- rutile TiO2 (space group P42/mnm): GW (G0W0@HSE06) calculated smallest direct gap 3.634 eV; vs measured: smallest direct gap 3.2 eV (rutile)
- KAuCdS2 (space group P2/c), +0.5% uniaxial strain along [100]: HSE06 calculated smallest direct gap 3.467 eV, hole mass (harmonic mean over directions) 0.918 m_e, energy relative to the unstrained cell 0.027 meV/atom, uniaxial stress, positive in tension 0.109 GPa
- GaAl2YN4 (space group No. 65), fixed ScAl2GaN4 cell: LDA (VWN) calculated smallest direct gap 2.212 eV
- LaTaN2O (space group Fmmm), +3% uniaxial strain along [100]: MGGAC calculated smallest direct gap 1.226 eV; vs measured: unstrained LaTaN2O (alloy, Imma): band gap 2.0 eV (optical measurement)
- Al4B3P7 (space group Imm2): HSE06 calculated smallest direct gap 1.660 eV
- ZrLiRbF6 (space group No. 149): HSE06 calculated smallest direct gap 9.419 eV
- LaYTa2O8 (space group P2): LDA calculated smallest direct gap 4.114 eV
- B3P2As (space group No. 25), P = 8 GPa: HSE06 calculated smallest direct gap 2.003 eV
- Kr (space group P63/mmc), at 2 GPa: HSE06+D3 calculated smallest direct gap 8.849 eV, hole mass (harmonic mean over directions) 1.566 m_e; vs measured: Kr (Fm-3m) at ambient pressure: band gap 11.6 eV (exciton series limit in absorption and reflection)
- AsS2 (space group C2/m): vdW-DF calculated smallest direct gap 1.320 eV
- Zn2CdMg3Te6 (space group No. 8): DSH calculated smallest direct gap 2.809 eV
- BaKP (space group No. 216), +2.4% biaxial strain parallel to (110), zero out-of-plane strain: LDA calculated smallest direct gap 1.900 eV
- PbO2 (lead dioxide) (space group No. 141): HSE06 calculated smallest direct gap 1.564 eV
- Mg2AgGaSeO3 (space group Cm): r2SCAN calculated smallest direct gap 1.602 eV
- ZnHgCd3S5 (space group No. 160): HSE06 calculated smallest direct gap 1.600 eV
- Mg5TeSe4 (space group No. 71), +2% biaxial strain parallel to (100), zero out-of-plane strain: B3PW91 calculated smallest direct gap 1.968 eV